Computed values

MoAg (R-3m) by PW91 (remark: doubtful: it includes the strain energy of another functional's geometry) -> E_f 0.5 eV/atom
La2In (P63/mmc), +3% biaxial strain in the (0001) plane by PBEsol -> density of states within about 0.2 eV of the Fermi energy 1.591 states/eV per atom, total energy per atom referenced to zero strain 16.20 meV per atom, direction-averaged in-plane stress σip (positive for tension) 2.702 GPa
MnNiAs2 (P-3m1) by MACE-MPA-0 (machine-learned potential) (remark: not the ground state; doubtful: it relaxed to a cell whose proportions differ from the given one's by over 8%) -> elastic stiffness coefficient c44 76.74 GPa, νH 0.244, polycrystalline longitudinal elastic wave velocity vl 5.043 km/s, transverse elastic wave velocity in the polycrystal 2.934 km/s, θD^el 388.5 K
Ti2ZnSn (Pmmm), at a pressure of 1.5 GPa by r2SCAN+rVV10 -> volume 17 A^3/atom
LaNiSi (I41md), under biaxial strain of -1.5% in the (001) plane by PBEsol -> volume 19 A^3/atom
ordered HgSe0.4Te0.6 (C2), under biaxial strain of +1.5% in the (001) plane by PBE -> longest Hg bond length in the first coordination shell 2.901 angstrom, ε⊥ (normal to the (001) plane) -1.784 %
Ruddlesden-Popper Sr2TiO4, under biaxial strain of +1.5% in the (100) plane by rigid-ion Morse (force field) (remark: without LO-TO splitting) -> highest-frequency Γ mode without LO–TO splitting 706 cm-1 [measured: unstrained Sr2TiO4 (I4/mmm): highest zone-centre phonon = 578 cm⁻¹ (powder, Raman)]
Ni3Ag3Sn2 (Amm2), under biaxial strain of -1% in the (001) plane by PET-OMat-S (machine-learned potential) -> total energy per atom referenced to zero strain 0.999 meV per atom, direction-averaged in-plane stress σip (positive for tension) -0.976 GPa